First-principles data

Q: What does rVV10 give for SnGe3S8 [C2/m, No. 12] (remark: doubtful)?
A: The me* is 0.41 m_0.

Task: estimate the DFT (r2SCAN) result for Ba2MgIn3 [Cm] (at 2 GPa).
Answer: density of states within about 0.2 eV of the Fermi energy 0.488 states/eV per atom

Q: What does WC give for molybdenum iridium silicide (MoIr2Si2) [P-3m1, No. 164]?
A: The calculated bandgap is 0.0 eV.

Q: What does DFT (LDA) give for TeAsBr [P63mc] (remark: without LO-TO splitting)?
A: The top zone-centre optical mode is 243 1/cm.

Task: estimate the DFT (r2SCAN) result for Pb2Sb2O7 [C2/m] (remark: doubtful).
Answer: hole conductivity effective mass (directional harmonic mean) 1.988 m_0

Task: estimate the DFT (r2SCAN) result for chalcopyrite AuInTe2.
Answer: enthalpy of formation -0.3 eV atom⁻¹

Q: What does GAM give for the Zn-Cd compound Zn3Cd [R-3m, No. 166] (remark: doubtful: it relaxed to a cell whose proportions differ from the given one's by over 8%)?
A: The volume is 18 Å³/atom.

Task: estimate the DFT (r2SCAN) result for the Li-Tl compound Li3Tl [Fm-3m, No. 225] (+1% biaxial strain in the (111) plane, other dimensions held).
Answer: average nearest-neighbor distance 2.874 Å, shortest center-to-vertex distance in the Li coordination polyhedron 2.873 Å and d_max from Li to its first coordination shell 2.902 Å

Q: What does mBJ give for the Mn-Co-Al compound Mn2CoAl [F-43m, No. 216] (+0.5% uniaxial strain along [001])?
A: The calculated bandgap is 0.0 eV.

Task: estimate the mBEEF result for CsTlGeCl5Br [Imm2, No. 44].
Answer: volume 31 Å³/atom

Task: estimate the DFT (PBEsol) result for the Zr-Ru-Zn compound ZrRu2Zn [P4/mmm, No. 123].
Answer: incompressibility 201 GPa

Task: estimate the DFT (r2SCAN) result for chromium titanium arsenide (CrTiAs2) [P-3m1, No. 164].
Answer: volume 17 Å³/atom

Task: estimate the DFT (PBEsol) result for MAX-phase Mo2GaC (-2% uniaxial strain along [1-100]) (remark: without LO-TO splitting).
Answer: top zone-centre optical mode 657 1/cm

Q: What does PET-OMat-S (machine-learned potential) give for the Ca-Au-Zn compound Ca4AuZn [P4/mmm, No. 123]?
A: The C44 is 16.67 GPa, the Poisson's ratio νH in the Hill approximation is 0.263, the isotropic aggregate VP is 3.475 km/s, the transverse elastic wave velocity in the polycrystal is 1.970 km/s and the elastic-constant Debye temperature TD is 209.8 K.

Q: What does PBEsol+DMFT give for the Mn-Co-Al compound Mn2Co3Al [Cmmm, No. 65]?
A: The max. long-lived d moment (PM state) is 3.228 μB and the largest unscreened (instantaneous) d-shell local moment is 3.457 μB.

Task: estimate the DFT (r2SCAN) result for La3Fe6Si2Ge [C2/m, No. 12].
Answer: avg. distance from Si to its 6 NNs 2.392 Å and avg. distance from Ge to its 6 NNs 2.436 Å

Task: estimate the MACE-MPA-0+D3(BJ) (machine-learned potential) result for TiSn2S5Se [P3m1, No. 156] (remark: without LO-TO splitting).
Answer: top zone-centre optical mode 359 1/cm

Task: estimate the DFT (r2SCAN) result for barium zirconium nitride (BaZrN2) [P4/nmm, No. 129] (at 4 GPa).
Answer: a-axis length 4.133 Å, cell parameter along the c axis 8.258 Å, D_calc 6.039 g/cm3, average nearest-neighbor distance 2.207 Å, shortest center-to-vertex distance in the N coordination polyhedron 1.979 Å and d_max from N to its first coordination shell 2.192 Å
As measured, BaZrN2 (P4/nmm) at ambient pressure has a = 4.161, c = 8.392 Å (powder, diffraction).

Q: What does PET-MAD-S 1.6 (machine-learned potential) give for the Mg-Ag-Al compound MgAg2Al2 [C2/m, No. 12] (+3.6% biaxial strain in the (001) plane) (remark: without LO-TO splitting)?
A: The top zone-centre optical mode is 296 1/cm.

Q: What does DD-RSH-CAM give for aluminum sulfide (Al2S3) [C2/m, No. 12] (-3% biaxial strain in the (001) plane, other dimensions held)?
A: The calculated Eg^dir is 4.154 eV.
In experiments on unstrained Al2S3 (α, P61), the band gap is 4.1 eV (300 K).

Task: estimate the DFT (r2SCAN) result for the V-Pt compound VPt4 [I4/m, No. 87] (remark: without LO-TO splitting).
Answer: top zone-centre optical mode 181 1/cm

Q: What does TM give for 1T-VTe2 [P-3m1] (+6.75% shear strain between [1-100] and [11-20])?
A: The density of states within about 0.2 eV of the Fermi energy is 0.510 states/eV per atom, the average vF is 3.044 10⁵ m/s, the spin polarization near the Fermi level is 55.88 % and the maximum atom-resolved spin moment is 1.367 μB.

Task: estimate the SevenNet-0+D3(BJ) (machine-learned potential) result for Zn2SnSiO6 [R3, No. 146].
Answer: lowest q = 0 optical phonon frequency ν_opt (minus sign if imaginary) 116.3 1/cm

Task: estimate the DFT (r2SCAN) result for RbScSbH [P3m1, No. 156].
Answer: static εr 9